Computed values

With SevenNet-l3i5 (machine-learned potential), we obtain for FePd8 (I4/mmm) an elastic constant C44 of 93.61 GPa, a polycrystalline Poisson's ratio ν (Hill average) of 0.330, a longitudinal sound velocity v_l (polycrystalline) of 4.586 km/s, a v_t (polycrystal) of 2.310 km/s and a Debye characteristic temperature from elastic data of 313.4 K.
With PET-OMAD-S (machine-learned potential), we obtain for Zr₅WZn₂ (I4/mmm, No. 139) (same cell size and shape as Ti₅WZn₂) an elastic constant C44 of 79.27 GPa, a polycrystalline Poisson's ratio ν (Hill average) of 0.419, a longitudinal sound velocity v_l (polycrystalline) of 5.217 km/s, a v_t (polycrystal) of 1.944 km/s and a Debye characteristic temperature from elastic data of 263.5 K.
Calculations on RhAg₃Pd₂ (P4/mmm, No. 123) with MACE-MPA-0 (machine-learned potential) yield an elastic constant C44 of 61.48 GPa, a polycrystalline Poisson's ratio ν (Hill average) of 0.343, a longitudinal sound velocity v_l (polycrystalline) of 3.927 km/s, a v_t (polycrystal) of 1.921 km/s and a Debye characteristic temperature from elastic data of 252.6 K.
With MACE-MPA-0+D3(BJ) (machine-learned potential), we obtain for KScC2O6 (R-3) an elastic constant C44 of 16.11 GPa, a polycrystalline Poisson's ratio ν (Hill average) of 0.297, a longitudinal sound velocity v_l (polycrystalline) of 5.520 km/s, a v_t (polycrystal) of 2.967 km/s and a Debye characteristic temperature from elastic data of 420.4 K.
Calculations on Hf5Cr2N3 (R-3m) with PET-OMat-S (machine-learned potential) yield an elastic constant C44 of 67.73 GPa, a polycrystalline Poisson's ratio ν (Hill average) of 0.276, a longitudinal sound velocity v_l (polycrystalline) of 4.701 km/s, a v_t (polycrystal) of 2.615 km/s and a Debye characteristic temperature from elastic data of 353.6 K.
Calculations on Hf2GaAl3 (R-3m) with DFT-HSE06 yield an elastic constant C44 of 102.9 GPa, a polycrystalline Poisson's ratio ν (Hill average) of 0.185, a longitudinal sound velocity v_l (polycrystalline) of 5.580 km/s, a v_t (polycrystal) of 3.470 km/s and a Debye characteristic temperature from elastic data of 442.6 K.
With SevenNet-0 (machine-learned potential), we obtain for UZnGa (P63/mmc) an elastic constant C44 of 42.40 GPa, a polycrystalline Poisson's ratio ν (Hill average) of 0.339, a longitudinal sound velocity v_l (polycrystalline) of 3.429 km/s, a v_t (polycrystal) of 1.691 km/s and a Debye characteristic temperature from elastic data of 214.3 K.
With PET-OMat-S (machine-learned potential), we obtain for CuYS₂ (P4̄m2, No. 115) (remark: doubtful: the cell is unstable against strain in DFT) an elastic constant C44 of 0.39 GPa and a polycrystalline Poisson's ratio ν (Hill average) of 0.463.
Calculations on FeCo₃Al₂ (P4/mmm, No. 123) with MACE-MPA-0 (machine-learned potential) yield an elastic constant C44 of 137.1 GPa, a polycrystalline Poisson's ratio ν (Hill average) of 0.250, a longitudinal sound velocity v_l (polycrystalline) of 7.035 km/s, a v_t (polycrystal) of 4.061 km/s and a Debye characteristic temperature from elastic data of 591.8 K.
With SevenNet-l3i5+D3(BJ) (machine-learned potential), we obtain for CaSbO₃ (R3̄, No. 148) an elastic constant C44 of 52.76 GPa, a polycrystalline Poisson's ratio ν (Hill average) of 0.305, a longitudinal sound velocity v_l (polycrystalline) of 6.111 km/s, a v_t (polycrystal) of 3.237 km/s and a Debye characteristic temperature from elastic data of 450.0 K.
With DFT-PBEsol, we obtain for ordered Cs₀.₂₅Rb₀.₇₅GdS₂ (R3̄m, No. 166) (same cell size and shape as CsRb₃Gd₄Se₈) an elastic constant C44 of 13.79 GPa, a maximum local spin moment of 6.932 Bohr magnetons, a polycrystalline Poisson's ratio ν (Hill average) of 0.198, a longitudinal sound velocity v_l (polycrystalline) of 3.450 km/s, a v_t (polycrystal) of 2.117 km/s and a Debye characteristic temperature from elastic data of 222.1 K.
With SevenNet-0 (machine-learned potential), we obtain for ordered In₀.₅Ga₀.₅As₀.₂₅Sb₀.₇₅ (R3̄m, No. 166) (same cell size and shape as In₂Ga₂PSb₃) an elastic constant C44 of 24.99 GPa, a polycrystalline Poisson's ratio ν (Hill average) of 0.394, a longitudinal sound velocity v_l (polycrystalline) of 3.208 km/s, a v_t (polycrystal) of 1.340 km/s and a Debye characteristic temperature from elastic data of 155.2 K.
Calculations on Rb₂InH₅ (P4/mmm, No. 123) with PET-OMAD-S (machine-learned potential) yield an elastic constant C44 of 12.31 GPa, a polycrystalline Poisson's ratio ν (Hill average) of 0.213, a longitudinal sound velocity v_l (polycrystalline) of 3.065 km/s, a v_t (polycrystal) of 1.852 km/s and a Debye characteristic temperature from elastic data of 228.7 K.
With DFT-r2SCAN, we obtain for wurtzite HgTe an elastic constant C44 of 11.00 GPa, a polycrystalline Poisson's ratio ν (Hill average) of 0.350, a longitudinal sound velocity v_l (polycrystalline) of 2.737 km/s, a v_t (polycrystal) of 1.316 km/s and a Debye characteristic temperature from elastic data of 133.9 K. When HgTe (F-43m) is measured, the Poisson's ratio is 0.344 (isotropic average of measured elastic constants), the longitudinal speed of sound is 2.76 km/s (298 K) and the Debye temperature is 141.5 K.
Calculations on HfMnCoSn (F4̄3m, No. 216) with DFT-PBEsol yield an elastic constant C44 of 103.2 GPa, a polycrystalline Poisson's ratio ν (Hill average) of 0.270, a longitudinal sound velocity v_l (polycrystalline) of 5.280 km/s, a v_t (polycrystal) of 2.966 km/s and a Debye characteristic temperature from elastic data of 401.9 K.
With SevenNet-l3i5 (machine-learned potential), we obtain for Al₃As₂Se (P3̄m1, No. 164) an elastic constant C44 of 39.97 GPa, a polycrystalline Poisson's ratio ν (Hill average) of 0.308, a longitudinal sound velocity v_l (polycrystalline) of 5.276 km/s, a v_t (polycrystal) of 2.781 km/s and a Debye characteristic temperature from elastic data of 348.1 K.